Relaxed structures from a DFT study of Co on Ca's site in CaF2 (Fm-3m)

They can include metastable forms and reference structures, such as a clean host or a free molecule. Learned potentials proposed many of the starting structures, and made any amorphous part.

A periodic cell (Ca19CoF40, charge +2, net moment 5 μB), relaxed in DD-RSH-CAM with forces of up to 0.11 eV/Å left:
60
Lattice="-2.7192 5.4383 8.1575 8.1575 5.4383 2.7192 -8.1575 5.4383 -2.7192" pbc="T T T"
F -6.578 6.52 -1.668
F -4.264 4.066 -1.367
F -4.062 6.808 -1.32
Ca -2.801 2.785 -0.086
Ca -5.366 5.436 0.088
Ca -2.761 8.081 0.111
F -6.821 6.789 1.235
F 1.314 6.875 1.311
F -4.203 9.5 1.325
F 0.874 9.701 1.262
F -1.369 3.858 1.397
F 1.436 4.021 1.384
F -4.08 4.077 1.417
F -1.372 6.597 1.422
F -4.092 6.759 1.391
F -1.625 9.234 1.592
Ca 2.751 5.456 2.71
Ca -5.449 8.144 2.695
Ca -2.801 10.737 2.717
Ca 0.019 2.775 2.768
Ca -2.725 5.389 2.794
Ca -0.113 8.084 2.779
F 7.331 6.362 3.667
F -1.418 12.22 3.847
F -4.065 6.789 4.003
F -6.786 9.49 4.044
F 1.359 9.485 3.976
F 1.331 4.077 4.052
F 1.429 6.779 4.068
F 4.252 6.796 4.058
F -4.144 9.51 4.082
F -4.178 12.188 4.052
F -1.344 4.031 4.22
F -1.346 6.772 4.221
F -1.4 9.515 4.168
F -9.253 9.931 4.477
Ca -2.745 13.44 5.279
Ca 0.107 5.427 5.371
Ca -2.838 8.227 5.428
Ca 2.714 8.157 5.411
Ca -0.006 10.839 5.366
Ca -5.528 10.899 5.428
Co -10.468 10.92 5.469
F -4.373 7.083 6.582
F 1.381 9.551 6.726
F 1.343 12.224 6.717
F -1.343 12.317 6.673
F 1.207 6.83 6.793
F -1.354 9.491 6.843
F -4.162 9.714 6.822
F -4.061 12.455 6.812
F -1.858 6.718 6.975
F 4.07 9.484 6.95
Ca 2.704 10.994 8.096
Ca 0.051 13.505 8.096
Ca 0.148 8.294 8.177
Ca -2.723 10.889 8.155
F 1.59 9.522 9.486
F 1.243 12.213 9.477
F 4.645 10.024 9.981

A periodic cell (Ca19CoF40, charge -1, net moment 2 μB), relaxed in DD-RSH-CAM:
60
Lattice="-2.7192 5.4383 8.1575 8.1575 5.4383 2.7192 -8.1575 5.4383 -2.7192" pbc="T T T"
F -6.787 6.79 -1.354
Ca -2.708 2.693 -0.013
Ca -5.467 5.429 -0.03
Ca -0.012 5.439 -0.001
Ca -2.711 8.182 0
F -4.092 4.073 1.345
F -1.375 4.072 1.346
F -4.096 6.799 1.343
F -1.378 6.765 1.335
F 1.329 4.059 1.364
F 4.035 4.083 1.374
F -6.807 6.791 1.367
F 1.331 6.752 1.363
F 4.036 6.795 1.37
F -1.434 9.43 1.45
F -4.114 9.524 1.359
F 1.442 9.393 1.489
Ca -0.022 2.671 2.684
Ca -2.735 5.434 2.698
Ca 2.683 5.43 2.724
Co 8.09 5.439 2.719
Ca -5.455 8.158 2.712
Ca -0.018 8.165 2.718
Ca -2.703 10.875 2.708
F -4.099 6.795 4.036
F -1.391 6.788 4.028
F -1.378 4.077 4.063
F 1.331 4.066 4.072
F 1.33 6.794 4.089
F 4.039 6.789 4.078
F 6.732 6.812 4.1
F -9.507 9.525 4.077
F -6.796 9.521 4.071
F -4.088 9.518 4.07
F -1.363 9.525 4.119
F 1.348 9.522 4.137
F -4.063 12.248 4.081
F -1.359 12.24 4.104
Ca -2.727 8.151 5.442
Ca 2.714 8.157 5.442
Ca -5.433 10.884 5.435
Ca -0.042 5.443 5.459
Ca -0.008 10.883 5.458
Ca -2.727 13.644 5.473
F -4.154 6.888 6.705
F -1.276 6.921 6.674
F 1.395 6.794 6.798
F -6.762 9.521 6.784
F 1.353 9.514 6.823
F 4.069 9.525 6.782
F -4.069 9.551 6.792
F -1.364 9.565 6.82
F -6.79 12.235 6.791
F -4.077 12.243 6.791
F 1.345 12.246 6.807
F -1.369 12.258 6.811
Ca -0.033 8.126 8.157
Ca 2.725 10.886 8.18
Ca -0.035 13.633 8.17
F 4.012 9.505 9.493
